First-principles data

LiN₃ in C2/m by DD-PBE0 → calculated minimum direct band gap 6.965 eV
cubic perovskite MgCsCl₃ by evGW0@r2SCAN → calculated minimum direct band gap 7.767 eV [measured: MgCsCl3 (P63/mmc): band gap 8.5 eV]
V₂SrO₆ in C2/m, lattice fixed to that of CaV₂O₆ by PBEsol+U → calculated minimum direct band gap 3.272 eV
Ba2SrSO6 in Fm-3m, at 4.5 GPa by sX-LDA → calculated minimum direct band gap 5.679 eV
ZrAgYS₄ in Imma by GW (G0W0 from r2SCAN) → calculated minimum direct band gap 1.524 eV
MgCaO₂ in Pmmn, (001)-plane biaxial strain: +2.4% by DD-RSH-CAM → calculated minimum direct band gap 7.217 eV
MoZn₃O₆ in R3 by RS-DDH → calculated minimum direct band gap 3.436 eV
WLiRbO₄ in I-4 by r2SCAN+D3(BJ)-ATM → calculated minimum direct band gap 5.614 eV
CuAu-ordered CuAlSe2 in P-4m2, +1.6% uniaxial strain along [110], other dimensions held by HSE06+D3 → calculated minimum direct band gap 2.058 eV, energy relative to the unstrained structure 1.056 meV atom⁻¹, applied uniaxial stress (σ > 0 for tension) 1.134 GPa [measured: unstrained CuAlSe2 (I-42d): band gap 2.67 eV (295 K)]
ZnCu₂Br₄ in P-42m, under 1.5 GPa by HISS → calculated minimum direct band gap 3.487 eV
Bi₂Na₂O₂SSe in P4mm, -0.75% [001] uniaxial strain by DD-RSH-CAM → calculated minimum direct band gap 2.331 eV
B-type Sc2O3 in C2/m, +1.5% uniaxial strain along [001] by DFT-HSE06 → calculated minimum direct band gap 5.487 eV [measured: unstrained Sc2O3 (bixbyite, Ia-3): band gap 6.3 eV]